Within RPBE, rock-salt TiN (Fm-3m) (compare: elements) is found to have a GGA-RPBE atomic volume of 9.76 Å3/atom and a formation energy computed using the RPBE functional of -1.522 eV atom⁻¹. Experiment gives it a volume of 9.51 Å³/atom (diffraction) and a formation enthalpy of -338.1 kJ/mol (298 K).
TiGeO4 (No. 109) (compare: mixture) was studied in RPBE, where its GGA-RPBE atomic volume equals 10.48 Å3/atom and its formation energy computed using the RPBE functional equals -2.072 eV atom⁻¹.
Al4SiC4 (No. 62) (compare: mixture) was studied in RPBE, where its GGA-RPBE atomic volume equals 11.57 Å3/atom and its formation energy computed using the RPBE functional equals -0.055 eV atom⁻¹. As measured, Al4SiC4 (P63mc) has a volume of 11.20 Å³/atom (298 K, diffraction).
CrTiAs (No. 189) (compare: mixture) was studied in RPBE, where its GGA-RPBE atomic volume equals 14.93 Å3/atom, its formation energy computed using the RPBE functional equals -0.497 eV atom⁻¹ and its largest atomic magnetic moment calculated with the RPBE functional equals 1.63 μB.
Ga3Ir (No. 136) (compare: mixture) was studied in RPBE, where its GGA-RPBE atomic volume equals 18.55 Å3/atom and its formation energy computed using the RPBE functional equals -0.341 eV atom⁻¹. Measurements on it find a formation enthalpy of -165 kJ/mol (298 K, direct synthesis calorimetry).
Th2TcAl3 (P63/mmc) (compare: mixture) was studied in RPBE, where its GGA-RPBE atomic volume equals 21.09 Å3/atom and its formation energy computed using the RPBE functional equals -0.442 eV atom⁻¹.
CuFe2Ge2 (No. 51) (compare: mixture) was studied in RPBE, where its GGA-RPBE atomic volume equals 13.84 Å3/atom, its formation energy computed using the RPBE functional equals -0.063 eV atom⁻¹ and its largest atomic magnetic moment calculated with the RPBE functional equals 1.76 μB. Experiment gives CuFe2Ge2 (Pmma) a volume of 13.39 Å³/atom (diffraction).
SnAlNi6 (No. 123) (compare: elements) was studied in RPBE, where its GGA-RPBE atomic volume equals 12.53 Å3/atom, its formation energy computed using the RPBE functional equals -0.275 eV atom⁻¹ and its largest atomic magnetic moment calculated with the RPBE functional equals 0.33 μB.
Within RPBE, yttrium aluminium monoclinic (Al2Y4O9) (compare: mixture) is found to have a GGA-RPBE atomic volume of 14.21 Å3/atom and a formation energy computed using the RPBE functional of -3.228 eV atom⁻¹. In the lab, it shows a volume of 13.60 Å³/atom (293 K, diffraction).
Rh3LaB2 (No. 191) (compare: mixture) was studied in RPBE, where its GGA-RPBE atomic volume equals 14.05 Å3/atom and its formation energy computed using the RPBE functional equals -0.656 eV atom⁻¹. Experimentally, it has a volume of 13.63 Å³/atom (diffraction).
Within RPBE, Co5Ti (No. 65) (compare: mixture) is found to have a GGA-RPBE atomic volume of 11.81 Å3/atom, a formation energy computed using the RPBE functional of -0.138 eV atom⁻¹ and a largest atomic magnetic moment calculated with the RPBE functional of 1.56 μB.
Within RPBE, AlB2-type Ga2Ba (compare: elements) is found to have a GGA-RPBE atomic volume of 30.77 Å3/atom and a formation energy computed using the RPBE functional of -0.472 eV atom⁻¹.